MgNiF6 in R-3, No. 148 was studied in r²SCAN, where its volume equals 11 Å³ per atom.
Ba2VO(AsO4)2 in P21, No. 4 was studied in r2SCAN+U (remark: the magnetic order is undecided), where its largest atomic moment equals 0.73 μB, its magnetisation equals 0.06 T and its lead of parallel spins over the best other order equals 0.0 meV per magnetic atom.
Within r2SCAN+rVV10, OsTa2S2 in I4/mmm, No. 139 is found to have a volume of 17 Å³ per atom.
Within r2SCAN+rVV10, Mg(HF)2(BF4)2 in P-1, No. 2 is found to have a density of 2.50 g/cm³, an energy above competing phases of 10 meV/atom and a cohesive energy of 4.73 eV/atom.
Eu2O2S in P-3m1, No. 164 was studied in r2SCAN+rVV10, where its largest atomic moment equals 6.01 μB, its magnetisation equals 1.61 T, its size of the spin polarisation at Fermi level equals 100 % and its lead of parallel spins over the best other order equals 9 meV per magnetic atom.
Within r²SCAN, Li2Mn3CuP3 in P4/nmm is found to have a formation energy of -0.6 eV per atom.
Within r²SCAN, CsAsTeO6 in Imma is found to have a bulk modulus of 146 GPa.
ThAsN in P4/nmm, No. 129 (treated as non-magnetic) was studied in r2SCAN+rVV10, where its volume equals 21 Å³ per atom.
Within r²SCAN, Li2CdGe in F-43m, No. 216 is found to have a volume of 17 Å³ per atom.
NaTaCl6 in P42/m was studied in r2SCAN+rVV10, where its density equals 3.36 g/cm³, its energy above competing phases equals 12 meV/atom and its cohesive energy equals 3.95 eV/atom.
Within r²SCAN, MnZn2As2 in P-4m2, No. 115 is found to have a magnetic moment of 0.0 μB per atom.
CaFe2PtO6 in C2/c was studied in HSE, where its volume equals 12 Å³ per atom.
Within r²SCAN, ZrCrP in Pnma, No. 62 is found to have a theoretical band gap of 0.0 eV.
Within PBEsol+DMFT at 600 K with a fixed double counting, LiMn3O4 in Immm, No. 71 (double counting: fixed, kelvin: 600) is found to have a magnetic ions' share of the states at the poorer edge of the gap by DMFT, taken as 0 if there is no gap or a wide band sets it of 0.0 %.
MnO2 in I4/m was studied in r²SCAN, where its largest atomic moment equals 2.46 μB, its magnetisation equals 0.00 T and its lead of parallel spins over the best other order equals -43 meV per magnetic atom. Experiment gives MnO2 (rutile, P42/mnm) an ordered moment of 2.34 μB (for Mn, neutron scattering).
Within r²SCAN, La2Fe5Ni12 in C2/m, No. 12 is found to have a magnetic moment of 1.1 μB per atom.
Within GGA-PBE, NdMg7 in P4/mmm (remark: 4f moments left out) is found to have a magnetic moment of 0.0 μB per atom.
YCrN2 in R-3m, No. 166 was studied in r²SCAN, where its theoretical least direct gap equals 1.71 eV.
Within r2SCAN+U+rVV10, CaY5CoI10 in P1, No. 1 is found to have a formation energy of -1.3 eV per atom.
Pb2LaF7 in Imm2 was studied in HSE, where its theoretical least direct gap equals 6.17 eV, its density equals 7.36 g/cm³ and its energy above competing phases equals 56 meV/atom.
Li2ZnMo2O5 in Cm was studied in r2SCAN+U, where its magnetic moment equals 0.0 μB per atom.
Within r²SCAN, CuCo(CO3)2 in P21/c, No. 14 is found to have a theoretical band gap of 0.6 eV.
TiTaTe4 in P-31m, No. 162 was studied in r2SCAN+rVV10, where its volume equals 27 Å³ per atom.
vanadium(IV) oxide in P21, No. 4 was studied in r2SCAN+U, where its theoretical band gap equals 0.1 eV. Measurements on VO2 (monoclinic) find a band gap of 0.7 eV (semiconducting phase below 67 C).